DFT results

According to evGW0@r2SCAN, KInW2O8 [P-3m1] has a computed smallest direct gap of 7.242 eV. At the LDA level, rhombohedral Ca₂LaNbO₆ [#146] (pressurized to 16 GPa) shows a computed smallest direct gap of 3.910 eV. At the HSE06 level, orthorhombic Br₂Cl₂GeNa₂ [#65] (under uniaxial strain of +3% in the [010] direction) shows a computed smallest direct gap of 3.870 eV. According to MS-B86bl, rhombohedral CdPb₃S₅Sn [#160] (+1% uniaxial deformation along [0001], cell otherwise fixed) has a computed smallest direct gap of 0.574 eV. According to rVV10, orthorhombic S [#67] (pressurized to 1 GPa) has a computed smallest direct gap of 0.580 eV. At the r2SCAN0 level, monoclinic O₈P₂SrZr [#12] (with the lattice vectors of BaZrP₂O₈) shows a computed smallest direct gap of 7.071 eV. As measured, O3SnZn (R-3) has a band gap of 3.7 eV (powder, optical absorption). At the revTPSS level, orthorhombic O₃SnZn [#38] shows a computed smallest direct gap of 0.478 eV. At the HSE06 level, PbF4 [Fdd2] (on the lattice of ZrF4) shows a computed smallest direct gap of 3.647 eV. According to HSE06, monoclinic La₂MgO₆Zr [#12] has a computed smallest direct gap of 5.792 eV. Experiment gives BaSe3 (P-421m) a smallest direct gap of 1.7 eV (powder, optical absorption edge). According to HSE06, BaSe3 [Cmcm] has a computed smallest direct gap of 1.068 eV. According to AK13, rhombohedral GeH [#166] has a computed smallest direct gap of 1.672 eV. When CdS (sphalerite, F-43m) is measured, the band gap is 2.42 eV (298 K). According to mTASK, CdS [P63mc] has a computed smallest direct gap of 2.924 eV.